Simulation summary

- TaNbP₂ (010) surface (Pc), slab thickness = 4.7 Å: DFT (LDA) calculated band gap 0.00 eV
- Ba₆Pt₂Au (10-10) surface (P-31m), slab thickness = 13.7 Å: DFT-HSE06 calculated band gap 0.00 eV
- CaFeIrP₂ (I-4m2): DFT-PBEsol calculated band gap 0.00 eV
- Ge₂Ga₂Bi₂SeS (Pm): HSE12s calculated band gap 0.42 eV
- Cu₃In (Immm): DFT-r2SCAN calculated band gap 0.00 eV
- Ca₃Pd₂Au (Cmmm): DFT-HSE06 calculated band gap 0.00 eV
- SnGe3O4 (P1): DFT-HSE06 calculated band gap 2.49 eV
- ZrSSe (P2/m), nanosheet, 2-layer slab: HISS calculated band gap 1.57 eV; vs measured: ZrSSe (P-3m1): band gap 1.46 eV (single crystal, n-type, approximate)
- D019 Ni₃Sn (0001) surface, slab thickness = 4.2 Å: DFT-PBEsol calculated band gap 0.00 eV; vs measured: bulk Ni3Sn (P63/mmc): band gap 0 eV (metallic, no gap)
- ScNi₂Ge₂ (100) surface (I4/mmm), slab thickness = 5.8 Å: DFT-HSE06 calculated band gap 0.00 eV
- BaTeSeS (Pmm2): DFT (LDA) calculated band gap 0.00 eV
- CoPd₂Ni₅ (Immm): DFT-r2SCAN calculated band gap 0.00 eV
- MgPdAu₆ (110) surface (Fmmm), slab thickness = 9.3 Å: DFT-HSE06 calculated band gap 0.00 eV
- RuIr4 (I4/m): SCAN+rVV10 calculated band gap 0.00 eV
- BaAg2GeS4 (I-42m): PBE0 calculated band gap 1.97 eV; vs measured: band gap 2.12 eV (tetragonal)
- Zr2TiO6 (P42/mnm): HISS+SOC calculated band gap 5.02 eV
- K2HgTe2 (C2/m), (110) surface, 14.6 Å film: HISS calculated band gap 2.74 eV
- TaW₂Mo (110) surface (F-43m), slab thickness = 6.7 Å: DFT-PBEsol calculated band gap 0.00 eV
- TlHBr₂ (100) surface (I4/mcm), slab thickness = 3.7 Å: DFT-HSE06 calculated band gap 4.02 eV
- Cs₂MoOBr₅ (100) surface (I4mm), slab thickness = 15.0 Å: DFT-HSE06 calculated band gap 2.45 eV
- Be4B (P4/nmm), (100) surface, 8.3 Å film: HISS calculated band gap 0.00 eV
- potassium hexafluorobromate(V) (R-3m), (11-20) face, slab thickness = 7.7 Å: DFT-HSE06 calculated band gap 5.43 eV
- La₈Al₂Ge (100) surface (C2/m), slab thickness = 8.8 Å: DFT-HSE06 calculated band gap 0.00 eV
- ScFe₆Ge₆ (10-11) surface (P6/mmm), slab thickness = 7.5 Å: PBEsol+DMFT (remark: not the ground state) calculated band gap 0.00 eV
- Ni3Ti-type TiPt₃ (0001) surface, slab thickness = 11.2 Å: optB88-vdW calculated band gap 0.00 eV
- vanadium(IV) oxybromide (Immm): HSE06+D3(BJ) calculated band gap 1.09 eV
- PtPdZn₄ (100) surface (C2/m), slab thickness = 4.1 Å: HISS calculated band gap 0.00 eV
- Pt₃Pd₂Zn₄ (P-3m1): DFT-HSE06 calculated band gap 0.00 eV
- SrMg₂O₃ (010) surface (Immm), slab thickness = 8.3 Å: HISS+SOC calculated band gap 4.71 eV
- indium orthotantalate (100) surface (Cmmm), slab thickness = 6.8 Å: HISS calculated band gap 3.70 eV
- KRb₂Tl₃I₆ (C2/m): TPSS calculated band gap 3.35 eV
- Ru₄NiAl₄Ge (Cm): DFT-HSE06 calculated band gap 0.00 eV